{"formula": "trigonal KLiBeTe2", "sg": "P3m1", "xc": "HSE06", "calculated minimum direct band gap [eV]": 2.382, "harmonic average of the effective mass of holes over crystal directions [m0]": 0.484, "modulus of rigidity (Hill average) [GPa]": 14.87, "polycrystalline Young's modulus (Hill) [GPa]": 37.87, "elastic constant C11 [GPa]": 49.03, "elastic constant C12 [GPa]": 23.83}
{"formula": "rhombohedral ZrOHI", "sg": "R-3m", "case": "using the ThOHI cell parameters", "xc": "B1WC", "calculated minimum direct band gap [eV]": 3.494}
{"formula": "tetragonal Cu2InAlS4", "sg": "I-42m", "case": "-1.5% uniaxial deformation along [001]", "xc": "HISS", "calculated minimum direct band gap [eV]": 2.416, "total energy per atom referenced to zero strain [meV atom⁻¹]": 0.789, "tension-positive uniaxial stress [GPa]": -0.844}
{"formula": "trigonal YCuSe2", "sg": "P3m1", "xc": "HSE06", "calculated minimum direct band gap [eV]": 2.546}
{"formula": "tetragonal SrCa2NP", "sg": "P4/mmm", "xc": "HSE06", "calculated minimum direct band gap [eV]": 1.175}
{"formula": "SrRuCdH6", "sg": "R3m", "xc": "r²SCAN+D3(BJ)+SOC", "calculated minimum direct band gap [eV]": 2.766}
{"formula": "rhombohedral Cd3Al2Te6", "sg": "R3", "case": "using the Zn3Al2Te6 cell parameters", "xc": "HSE06", "calculated minimum direct band gap [eV]": 2.269}
{"formula": "Mg2LaCdP3", "sg": "P63/mmc", "xc": "optB86b-vdW", "calculated minimum direct band gap [eV]": 1.088}
{"formula": "orthorhombic Cd4Bi6O13", "sg": "Amm2", "xc": "HSE06", "calculated minimum direct band gap [eV]": 2.814}
{"formula": "RaAl2Br6", "sg": "R3", "xc": "LAK", "calculated minimum direct band gap [eV]": 4.073}
{"formula": "tetragonal yttrium oxyfluoride", "case": "sheared by +4.5% between the [110] and [001] axes", "experiment": "unstrained YOF (R-3m): band gap = 7.2 eV (powder)", "xc": "HLE16", "calculated minimum direct band gap [eV]": 6.265}
{"formula": "trigonal Ba3As2 (barium arsenide)", "sg": "P-3m1", "xc": "WC", "remark": "doubtful: the gap is so narrow that the bands may be crossed or inverted", "calculated minimum direct band gap [eV]": 0.279}